Simulation summary

| formula | space group | case | functional | remark | result | experimental value |
|---|---|---|---|---|---|---|
| silver orthothiophosphate (Ag3PS4) | No. 121 | - | LDA | doubtful | hole effective mass mh* harmonically averaged over directions 0.686 m_0 | - |
| B19 IrW | No. 51 | -0.75% biaxial strain in the (010) plane | vdW-DF2 | - | mean atomic volume 16.1 Å^3/atom | unstrained IrW (Pmma): volume 14.78 Å³/atom (diffraction) |
| Cu2ZnSiS2Se2 | Fmm2 | at 4 GPa | SevenNet-l3i5 (machine-learned potential) | - | mean atomic volume 19.0 Å^3/atom | - |
| Zn2AgHf | No. 225 | - | HSE06 | - | formation energy -0.05 eV atom⁻¹ | - |
| BeRuTi2 | P4/mmm | - | WC | - | average DOS within approximately ±0.4 eV of the Fermi level 0.493 states/eV per atom | - |
| Fr2AgGaF6 | Fm-3m | +1.5% biaxial strain in the (111) plane | optB86b-vdW | - | mean atomic volume 17.9 Å^3/atom | - |
| Sr2K2NiO2Se2 | I4/mmm | - | r²SCAN | doubtful; without LO-TO splitting | ω_max(Γ) 377 1/cm | - |
| TlAgSe2 | No. 166 | - | rMS-RPBEl | - | formation energy -0.04 eV atom⁻¹ | - |
| TlLiRb2Cl6 | No. 225 | on the lattice of Cs2LiTlCl6 | HSEsol+SOC | - | calculated lowest direct bandgap 2.745 eV | - |
| ScLaMg6 | No. 123 | - | BLYP | - | formation energy -0.07 eV atom⁻¹ | - |
| KLiSe | P-6m2 | - | TPSSh | - | calculated lowest direct bandgap 3.186 eV | - |
| SrBaKRbI6 | No. 146 | - | r2SCAN+D4 | doubtful: it includes the strain energy of another functional's geometry | formation energy -2.08 eV atom⁻¹ | - |
| In2LiNaTe4 | No. 82 | +1.5% shear strain between [001] and [100] | PBEsol | without LO-TO splitting | ω_max(Γ) 276 1/cm | - |
| RhAg2RbF6 | No. 148 | - | PBEsol | - | formation energy -1.53 eV atom⁻¹ | - |
| GaB3PAs3 | No. 8 | - | HSE06 | - | calculated lowest direct bandgap 1.173 eV | - |
| Pt2Ta | No. 71 | - | WC | doubtful: it includes the strain energy of another functional's geometry | E − E(I4/mmm) -15.54 meV atom⁻¹ | - |
| RuPbTeO6 | No. 149 | -1% biaxial strain in the (0001) plane | HSE06 | - | maximum site-projected spin moment 1.308 μB; E_strained − E_unstrained 2.646 meV atom⁻¹; mean in-plane stress σ∥ (positive = tensile) -2.992 GPa | - |
| Al4Se3S3 | No. 8 | - | HSE06+D3(BJ) | - | calculated energy band gap 2.24 eV | - |
| antifluorite dipotassium monosulfide | - | +2% uniaxial strain along [111] | PBEsol | - | a 7.364 Å; D_calc 1.835 g/cm^3; mean nearest-neighbour distance 3.176 Å; min. S–1NN distance 3.176 Å; first-shell S bond distance (max.) 3.227 Å; mean strain normal to the load axis -0.597 % | unstrained K2S (C1 (antifluorite), Fm-3m): density 1.805 g/cm³; unstrained K2S (fluorite, Fm-3m): a = 7.39 Å (X-ray diffraction) |
| Ga2CdSe2 | No. 166 | - | HSE06 | - | formation energy -0.44 eV atom⁻¹ | - |
| Fe3Mo | No. 139 | - | EAM (force field) | doubtful: it relaxed to a cell whose proportions differ from the given one's by over 8%; without LO-TO splitting | ω_max(Γ) 272 1/cm | - |
| LiHfPdGa | F-43m | on the lattice of LiTiPdGa | PBEsol | without LO-TO splitting | ω_max(Γ) 444 1/cm | - |
| In2YCsI4Br2 | No. 1 | - | PET-OMat-S (machine-learned potential) | - | mean atomic volume 48.7 Å^3/atom | - |
| monoclinic zirconium(IV) oxide | No. 14 | - | PBEsol | - | lowest optical phonon frequency at Γ (imaginary shown as negative) 107.2 1/cm; isotropic average of the lattice thermal conductivity tensor at 300 K 10.55 W m⁻¹ K⁻¹; κl,avg (300 K, no isotope scattering) 10.66 W m⁻¹ K⁻¹ | thermal conductivity 7.1 W/(m K) (monoclinic, ceramic, 298 K) |